Simulation summary

[PET-OMAD-S (machine-learned potential)] 2H-gallium phosphide, +1% uniaxial strain along [1-100]: volume = 20 Å3/atom [measured: unstrained GaP (F-43m): volume = 20.24 Å³/atom (diffraction)]